Formula	Symmetry	Case	lab value	Theory	Mean atomic volume [Å³ per atom]
HfZr₂C₂ (hafnium zirconium carbide)	P3m1, No. 156	-	-	DFT (r2SCAN)	16
C₈H₆N₂O₂Se₄	P1̄, No. 2	-	-	r2SCAN+D3(BJ)	13
SrCd₄Ge₃ (strontium cadmium germanide)	P4/mmm, No. 123	-	-	r2SCAN+D3(BJ)	23
tantalum trialuminide	Fm3̄m, No. 225	-	TaAl3 (I4/mmm): volume 15.75 Å³/atom (293 K, diffraction)	MACE-MPA-0 (machine-learned potential)	16
Cs-Mg-Cd-Bi compound CsMg₃CdBi₃	Pmm2, No. 25	-	-	DFT (PBEsol)	33
carbon dioxide	Pbcn, No. 60	-	CO2 (Pa-3): volume 14.82 Å³/atom (150 K, diffraction)	PET-OMAD-S+D3(BJ) (machine-learned potential)	15
Al₂PAs	I4̄2d, No. 122	-	-	GFN1-xTB (tight binding)	21
Ag₆AsPS₆	R3, No. 146	-	-	DFT (PBEsol)	20
CsZnAlP₂ (cesium zinc aluminum phosphide)	C2/m, No. 12	-	-	hybrid DFT (HSE06)	26
CaMg2Ru	Cmcm	-	-	SevenNet-l3i5 (machine-learned potential)	23
La-Pd-Al compound LaPd₂Al₂	P4/nmm, No. 129	biaxially strained by +1% in the (001) plane	-	DFT (PBEsol)	19
Cu₂SiSe₂S	Cmc2₁, No. 36	-	-	hybrid DFT (HSE06)	20